Simulation summary

U3Rh4P4 [Immm]
functional: r2SCAN
computed VBM–CBM gap: 0.00 eV

TlScW2O8 [P-3m1]
functional: HSE06
computed VBM–CBM gap: 5.21 eV

Sr2Mn2OF6 [Fd-3m]
functional: HSE06
computed VBM–CBM gap: 4.05 eV

vanadium dioxide [Pbca]
functional: r2SCAN
computed VBM–CBM gap: 0.00 eV
observed: VO2 (P21/c): band gap 0.6 eV

Ac2SiSe [I41/amd]
functional: r2SCAN
computed VBM–CBM gap: 0.00 eV

Li2MgGa4Te8 [P1]
functional: HSE06
computed VBM–CBM gap: 2.32 eV

hafnium pyroarsenate [C2/c]
functional: HSE06
computed VBM–CBM gap: 6.17 eV

Ga3W2Se7 [P-6]
functional: vdW-DF-cx
computed VBM–CBM gap: 1.29 eV

Zr2GeSeS4 [P21/m]
functional: HSE06
computed VBM–CBM gap: 1.14 eV

Lu3NbO7 [C2221]
functional: HSE06
computed VBM–CBM gap: 4.27 eV
observed: Lu3NbO7 (alloy, Fm-3m): band gap 3.8 eV (absorption edge in optical transmission)

LaIr4Hg [P63mc], non-spin-polarized
functional: r2SCAN
computed VBM–CBM gap: 0.00 eV

Gd6CrO12 [R-3]
functional: HSE06
computed VBM–CBM gap: 1.69 eV